formula	space group	case	observed	functional	result
AgBiCsRb	P21/m	-	-	DFT-PBEsol	theoretical bandgap energy 0.86 eV
N4NbZr4	I4/m	-	-	r2SCAN+SOC	volume per atom 13.0 Å³/atom
Ni2O6TaY	R3	on the lattice of ScNi2TaO6	-	DFT-r2SCAN	Debye temperature from elastic constants 457.5 K
OSc2Ti	P63/mmc	+1% biaxial strain in the (0001) plane	-	BEEF-vdW	volume per atom 16.4 Å³/atom
dibismuth triselenide (Bi2Se3)	R-3m	at 2 GPa	Bi2Se3 (R-3m) at ambient pressure: volume 28.38 Å³/atom (diffraction)	SG4	volume per atom 25.2 Å³/atom
molybdenum monoboride (MoB)	I41/amd	-	volume 10.23 Å³/atom (diffraction)	DFT-r2SCAN	volume per atom 10.3 Å³/atom
Al2Ga6S3Se5	P3m1	at 2 GPa	-	HSE06+D3	theoretical bandgap energy 1.63 eV
Sn2BiNbO6	R3	+3% uniaxial strain along [11-20]	-	LC-ωPBE	theoretical bandgap energy 7.22 eV
FeHfHg4	F-43m	-	-	mBEEF	density of states within about 0.2 eV of the Fermi energy 0.491 states/eV per atom; DOS spin polarization near E_F -5.34 %; largest atomic spin magnetic moment 3.094 μB
MnTe4Ti	P-3m1	+3% biaxial strain in the (0001) plane	-	r2SCAN+rVV10	volume per atom 27.9 Å³/atom
C20H10I8O4	P-1	-	-	rVV10	softest optical mode frequency at q = 0 (negative if unstable) 10.30 cm⁻¹
defect chalcopyrite mercury selenogallate	-	+1% uniaxial strain along [001]	-	DFT-PBEsol	orientationally averaged effective hole mass (harmonic average) 0.213 m0; E(ε) − E(0) 0.219 meV atom⁻¹; stress along the uniaxial loading direction (positive for tension) 0.307 GPa
PbS4Sr3	P4/mmm	-	-	PET-OMat-S+D3(BJ) (machine-learned potential)	elastic stiffness constant C44 22.16 GPa; Poisson's ratio (Hill) 0.244; aggregate compressional wave velocity V_P 4.548 km/s; aggregate shear-wave velocity V_S 2.646 km/s; Debye temperature from elastic constants 292.4 K
CdGeO6Te	P-31c	-	-	DFT-PBEsol	volume per atom 12.0 Å³/atom
Gd3AlO	P-4m2	at 6 GPa	-	DFT-PBEsol	volume strain ε_V -6.012 %
FeHf2In	P4/mmm	-	-	DFT (LDA)	density of states within about 0.2 eV of the Fermi energy 0.934 states/eV per atom; Fermi velocity averaged over the Fermi surface 2.640 10⁵ m/s; largest atomic spin magnetic moment 0.000 μB